Simulation summary

Within r2SCAN+rVV10, Cu5In2 [Cccm] is found to have a D(E) averaged from about 0.4 eV below to about 0.4 eV above EF of 0.301 states/eV per atom. A15 V3Co (+2% uniaxial strain along [110]) was studied in DFT-PBEsol (remark: doubtful: the average over energy may be far from the value at the Fermi level itself, and can even change the other way), where its D(E) averaged from about 0.2 eV below to about 0.2 eV above EF equals 0.785 states/eV per atom. Mg5SSeTe3 [R3m] was studied in DFT (r2SCAN), where its reciprocal of the direction-averaged inverse hole effective mass equals 0.529 m_0. Ti6CoPt [I4/mmm] was studied in DFT (r2SCAN), where its D(E) averaged from about 0.2 eV below to about 0.2 eV above EF equals 1.156 states/eV per atom. Mn6NiBi2 [P-62m] (-3% biaxial strain in the (10-10) plane) was studied in HSE03, where its net spin moment equals 0.04 μB/atom. V4S5Se2Te [P3m1] was studied in DFT (LDA) (remark: doubtful: it includes the strain energy of another functional's geometry), where its formation energy equals -0.91 eV/atom. Sc2CuInO5 [P3m1] was studied in Hartree-Fock, where its calculated direct gap Eg,dir equals 7.722 eV. A two-dimensional structure of GeSeTe (-1% biaxial strain in its plane) was studied in hybrid DFT (HSE06), where its work function equals 5.25 eV. Within DFT-PBEsol, MnAgTl2Te4 [I-42m] (remark: without LO-TO splitting) is found to have a highest phonon wavenumber at q = 0 (without LO–TO splitting) of 210 cm^-1. Within DFT-PBEsol, NaInGeS4 [I-4] is found to have an average volume per atom of 26.2 Å³ per atom. Within DFT-PBEsol, DyRu2Si2 [I4/mmm] is found to have a net spin moment of 0.96 μB/atom. Within DFT-PBEsol, MgHg2SSe2 [Cmc21] is found to have a polycrystalline transverse sound velocity of 1.513 km/s and a Debye temperature derived from elastic moduli of 169.9 K. Within SCAN+rVV10, Hf4ZrS8Te2 [C2/m] (at 1 GPa) is found to have a D(E) averaged from about 0.4 eV below to about 0.4 eV above EF of 0.164 states/eV per atom. SnSi3 [P-4m2] was studied in DFT-PBEsol, where its second-order elastic constant C44 equals 55.76 GPa, its νH equals 0.247, its Vickers hardness HV from an empirical formula equals 6.941 GPa, its polycrystalline longitudinal elastic wave velocity vl equals 6.144 km/s, its polycrystalline transverse sound velocity equals 3.560 km/s and its Debye temperature derived from elastic moduli equals 412.2 K. Within EAM (force field), W2Co3Ag3 [Amm2] is found to have a lowest q = 0 optical phonon frequency ν_opt (minus sign if imaginary) of -116.8 cm^-1. Within hybrid DFT (HSE06), Sn4SSeTe2 [Cmmm] (on the lattice of Ge4SSeTe2) is found to have a calculated band-gap energy of 0.00 eV. Within DFT-PBEsol, Sc3VCo4 [R-3m] (on the lattice of Sc3VRu4) is found to have a D(E) averaged from about 0.2 eV below to about 0.2 eV above EF of 0.641 states/eV per atom, an electron spin polarization in an energy window around EF of 41.99 % and a maximum spin magnetic moment on a single atom of 0.821 μ_B. Within hybrid DFT (HSE06), MgNa2SiSe4 [I-42m] is found to have an average volume per atom of 27.5 Å³ per atom. Within DFT-PBEsol, HfFe6Ge6 [P6/mmm] (-1.6% biaxial strain in the (10-10) plane) is found to have a calculated band-gap energy of 0.00 eV. Tl2LiAgBr2Cl2 [Pmm2] was studied in PET-OMat-S (machine-learned potential) (remark: without LO-TO splitting), where its highest phonon wavenumber at q = 0 (without LO–TO splitting) equals 228 cm^-1. Ti4CuNi [P4/mmm] (at 8 GPa) was studied in DFT (r2SCAN), where its dilatation ΔV/V equals -4.990 %. Within EAM (force field), CoAg2Cu2 [I4/mmm] is found to have an average volume per atom of 14.2 Å³ per atom. Pd2Cd [C2/m] (on the lattice of Pd2In) was studied in PET-OMat-S (machine-learned potential), where its bulk elastic modulus equals 116 GPa. Within r2SCAN+D3(BJ), C12H12Br2Cl2CuN2 [P-1] is found to have an average volume per atom of 11.9 Å³ per atom. In the lab, it shows a volume of 12.40 Å³/atom (111 K, diffraction). Mg2GaVO6 [R3] was studied in LDA+U, where its reciprocal of the direction-averaged inverse hole effective mass equals 1.262 m_0. Within DFT (r2SCAN), TiNi3 [Pmmn] is found to have an average volume per atom of 11.5 Å³ per atom. Experiment gives TiNi3 (P63/mmc) a volume of 11.67 Å³/atom (diffraction). Within DFT-PBEsol, Sn3Ge3Se5Te [P4mm] (+0.8% biaxial strain in the (001) plane) is found to have a strain energy of 1.386 meV/atom and a ⟨σ∥⟩ (tension positive) of 1.226 GPa. BaSr2RuSb2O6 [P3m1] (+2% biaxial strain in the (0001) plane) was studied in LAK, where its D(E) averaged from about 0.4 eV below to about 0.4 eV above EF equals 0.295 states/eV per atom. Ru3PtAl4 [R-3m] was studied in PET-OMat-S (machine-learned potential), where its bulk elastic modulus equals 196 GPa. Within DFT-PBEsol, Be2CdHgSe4 [I-42m] is found to have a second-order elastic constant C13 of 53.44 GPa, a second-order elastic constant C33 of 98.60 GPa, a second-order elastic constant C44 of 34.48 GPa, a νH of 0.317, a polycrystalline longitudinal elastic wave velocity vl of 4.045 km/s and a polycrystalline transverse sound velocity of 2.092 km/s. A two-dimensional structure of BiSb3SeTe5 (+2% uniaxial strain in its plane, at right angles to a shortest lattice vector) was studied in DFT (r2SCAN), where its transverse in-plane strain ε_trans equals -0.440 %. Within DFT (LDA), a two-dimensional structure of GST124 (GeSb2Te4) (-2% uniaxial strain along a shortest lattice vector) is found to have a calculated band-gap energy of 0.30 eV.